Simulation summary

| compound | space group | system | functional | remark | result | lab value |
|---|---|---|---|---|---|---|
| Sc5AlN6 | P2/m | - | r2SCAN+rVV10 | - | calculated widest gap near the Fermi level 0.522 eV; calculated gap between filled and empty levels 0.522 eV | - |
| Ta2O5 (tantala) | Cmmm | N_O (site 3 of 3), under +1.5% of biaxial strain in the (001) plane, 1 in 20 | HSE06@PBE | - | calculated widest gap near the Fermi level 2.709 eV; calculated gap between filled and empty levels 2.709 eV; net spin moment of the cell 1 μB; largest spin moment on one atom 0.256 μB | undoped Ta2O5 (phase not stated): band gap 4.2 eV (300 K) |
| Ba2ZrTiO6 | P4mm | neutral Ba-on-Zr antisite, 40-atom cell | DFT-PBE | doubtful: the moment doesn't fit the electron count, so bands are partly filled on this k-mesh | calculated widest gap near the Fermi level 2.143 eV; calculated gap between filled and empty levels 0.000 eV | undoped Ba2ZrTiO6 (alloy, Pm-3m): band gap 3.3 eV (diffuse reflectance) |
| ScCu2InO4 | P-3m1 | neutral In vacancy, under -1% of biaxial strain in the (0001) plane, 32-atom cell | DFT-PBEsol | - | calculated widest gap near the Fermi level 1.560 eV; calculated gap between filled and empty levels 0.000 eV | - |
| β-gallium(II) sulfide | P63/mmc | Ge_Ga, under -2.25% of biaxial strain in the (0001) plane, 1 in 16 | DFT (LDA) | - | calculated widest gap near the Fermi level 0.763 eV; calculated gap between filled and empty levels 0.000 eV | undoped GaS (P63/mmc): band gap 2.5 eV |
| Ga2PAs | Pm | - | DFT-PBEsol | - | calculated widest gap near the Fermi level 1.045 eV; calculated gap between filled and empty levels 1.045 eV | GaP0.5As0.5 (alloy, F-43m): band gap 2.05 eV |
| HfZr3O8 | Amm2 | - | mBJ | - | calculated widest gap near the Fermi level 5.103 eV; calculated gap between filled and empty levels 5.103 eV | - |
| ZrSnSe4 | - | V_Sn[0] in a sheet, 36-atom cell | DFT-PBE | - | calculated widest gap near the Fermi level 0.349 eV; calculated gap between filled and empty levels 0.349 eV | - |
| Al4N3P | Pm | Si_N (site 1 of 3), under +1.5% of biaxial strain in the (001) plane (on the ordered crystal's own axes), 1 in 12 | PBE+D3(BJ) | doubtful: the moment doesn't fit the electron count, so bands are partly filled on this k-mesh | calculated widest gap near the Fermi level 0.765 eV; calculated gap between filled and empty levels 0.000 eV | - |
| diamond cubic Si | Fd-3m | As substituting for Si, 1 in 32 | optB86b-vdW | - | calculated widest gap near the Fermi level 0.515 eV; calculated gap between filled and empty levels 0.000 eV | undoped Si (Fd-3m): band gap 1.11 eV (300 K) |
| TiP2S6 | Fdd2 | - | hybrid DFT (HSE06) | - | calculated widest gap near the Fermi level 2.422 eV; calculated gap between filled and empty levels 2.422 eV | - |
| wurtzite boron phosphide | - | - | r2SCAN0 | - | calculated widest gap near the Fermi level 2.335 eV; calculated gap between filled and empty levels 2.335 eV | BP (zinc blende, F-43m): band gap 2.0 eV |
| W2SSe3 | Pmn21 | - | r2SCAN+D3(BJ) | - | calculated widest gap near the Fermi level 1.113 eV; calculated gap between filled and empty levels 1.113 eV | - |
| InAlO3 | R3c | Ga_Al, 1 in 8 | HSE06@PBE | - | calculated widest gap near the Fermi level 3.979 eV; calculated gap between filled and empty levels 3.979 eV | - |
| SnSi4C5 | R3m | N_C (site 4 of 5), 1 in 15 | DFT-PBEsol | - | calculated widest gap near the Fermi level 0.361 eV; calculated gap between filled and empty levels 0.000 eV | - |
| BiGaO3 | R3c | - | r2SCANh | - | calculated widest gap near the Fermi level 4.330 eV; calculated gap between filled and empty levels 4.330 eV | - |
| HfSeTe | - | Te_Se[0] in a sheet, under +4.8% of biaxial strain in its plane, 36-atom cell | DFT-PBE | - | calculated widest gap near the Fermi level 0.414 eV; calculated gap between filled and empty levels 0.414 eV | - |
| B2SbAs | P-4m2 | neutral As vacancy, 32-atom cell | DFT-PBEsol | doubtful | calculated widest gap near the Fermi level 0.357 eV | - |
| Ba2ScTaO6 | Amm2 | neutral Cu interstitial, 30-atom cell | DFT-PBE | - | calculated widest gap near the Fermi level 1.819 eV; calculated gap between filled and empty levels 0.000 eV | undoped Ba2ScTaO6 (Fm-3m): band gap 4.66 eV (powder, diffuse reflectance) |
| Cd2HgZnTe4 | I-4 | neutral Te-on-Hg antisite, 40-atom cell | MS2 | - | calculated widest gap near the Fermi level 0.629 eV; calculated gap between filled and empty levels 0.629 eV | - |
| NaCuSe | P4/nmm | V_Se[0], 24-atom cell | hybrid DFT (HSE06) | - | calculated widest gap near the Fermi level 1.565 eV; calculated gap between filled and empty levels 1.565 eV | - |
| Li2SiO3 (lithium metasilicate) | Cmc21 | V_Si[0], 36-atom cell | PBE0@PBE | - | calculated widest gap near the Fermi level 3.896 eV; calculated gap between filled and empty levels 3.241 eV; net spin moment of the cell 2 μB; largest spin moment on one atom 0.560 μB | - |
| K4CuAlF8 | C2/m | O substituting for F (site 5 of 5), 12.5% O | PBEsol+D3(BJ) | doubtful | calculated widest gap near the Fermi level 2.964 eV | - |
| Mg2Zn2S3Se | P3m1 | - | HSE06@PBE | - | calculated widest gap near the Fermi level 3.040 eV; calculated gap between filled and empty levels 3.040 eV | - |
| MgCd5Te6 | P3m1 | Cu_Cd (site 4 of 5), 1 in 15 | DFT (r2SCAN) | - | calculated widest gap near the Fermi level 1.149 eV; calculated gap between filled and empty levels 0.000 eV | - |
| NaLiS2 | P3m1 | S_Li[0] (site 2 of 4), 48-atom cell | hybrid DFT (HSE06) | - | calculated widest gap near the Fermi level 0.884 eV; calculated gap between filled and empty levels 0.207 eV; net spin moment of the cell 1 μB; largest spin moment on one atom 0.386 μB | - |
| Rb2Al2As2O7 | Imm2 | - | HSE06@PBE | - | calculated widest gap near the Fermi level 4.774 eV; calculated gap between filled and empty levels 4.774 eV | - |
| Al2TeSe | - | Sb_Se in a sheet, 1 in 9 | HSE06@PBE | - | calculated widest gap near the Fermi level 1.376 eV; calculated gap between filled and empty levels 0.776 eV; net spin moment of the cell 1 μB; largest spin moment on one atom 0.198 μB | - |
| HfTiO4 (hafnium titanate) | P21212 | Hf_Ti[0], 24-atom cell | hybrid DFT (HSE06) | - | calculated widest gap near the Fermi level 4.537 eV; calculated gap between filled and empty levels 4.537 eV | HfTiO4 (orthorhombic, Pbcn): optical gap 3.42 eV (nanostructure, nanocrystalline sputtered film, allowed indirect transition, optical transmission) |
| Te2GeO6 | P21/c | - | hybrid DFT (HSE06) | - | calculated widest gap near the Fermi level 5.115 eV; calculated gap between filled and empty levels 5.115 eV | - |
| InGaN2 | P3m1 | Si substituting for In (site 2 of 4), 8.33% Si | DFT (r2SCAN) | - | calculated widest gap near the Fermi level 0.592 eV; calculated gap between filled and empty levels 0.000 eV | In0.5Ga0.5N (alloy, wurtzite, P63mc): band gap 1.75 eV (film, 295 K, optical absorption) |
| Ge3Si3N8 | Pm | - | DFT (r2SCAN) | - | calculated widest gap near the Fermi level 3.657 eV; calculated gap between filled and empty levels 3.657 eV | - |